First-principles data

[DFT (LDA)] ilmenite-type MnSnO₃: magnetic moment = 0.00 μB/atom
[HSE06@PBE] rhombohedral Al1 As1 Ga1 Sb1 in R3m: calculated band gap = 0.84 eV
[RPBE] YZn5 in P6/mmm (remark: doubtful: it includes the strain energy of another functional's geometry): formation energy = -0.36 eV/atom
[PBE+D3(BJ)] orthorhombic Mo3 Re1 S8 in Imm2, -1.2% [100] uniaxial strain: density of states within about 0.4 eV of the Fermi level = 0.231 states/eV per atom, energy relative to the unstrained cell = 1.450 meV/atom, uniaxial stress, positive in tension = -2.290 GPa
[PBE0] hexagonal In1 N1 in P6₃/mmc: calculated smallest direct gap = 0.579 eV [lab value: In1 N1 (P63mc): band gap 0.7 eV (300 K, direct)]
[DFT (PBEsol)] orthorhombic O5 Ti1 W1 in Pmc2₁: lattice constant a = 3.381 Å, lattice constant b = 11.71 Å, lattice constant c = 5.615 Å, density = 4.656 g/cm³, mean distance to the nearest neighbour = 1.791 Å, shortest distance from W to its first shell of neighbours = 1.722 Å
[DFT (r2SCAN)] rhombohedral perovskite BiAlO₃, biaxially strained by -1.5% in the (0001) plane: volume = 10.8 Å³/atom
[DFT (PBEsol)] ZrTa7C8 in I4/mmm, +1.2% biaxial strain in the (001) plane (remark: doubtful): density of states within about 0.4 eV of the Fermi level = 0.298 states/eV per atom
[DFT (PBEsol)] open-framework Si (Si24) in Cmcm: bulk modulus = 82 GPa [lab value: bulk modulus 91 GPa (powder, synchrotron X-ray diffraction in a diamond anvil cell)]
[r²SCAN0] rhombohedral ordered Ge₀.₃Si₀.₇ in R3m, 6 GPa: calculated band gap = 1.64 eV [lab value: Ge0.3Si0.7 (alloy, amorphous): optical gap 1.5 eV (film, hydrogenated amorphous alloy)]
[DFT (r2SCAN)] rhombohedral ordered In₀.₂Ga₀.₈Sb in R3m, biaxially strained by +2% in the (0001) plane: volume = 31.0 Å³/atom
[DFT (PBEsol)] trigonal Cr1 Mo1 N2 in P3̄m1, biaxially strained by -2% in the (101̄0) plane (remark: doubtful): density of states within about 0.2 eV of the Fermi level = 0.653 states/eV per atom, mean Fermi velocity = 4.414 10⁵ m/s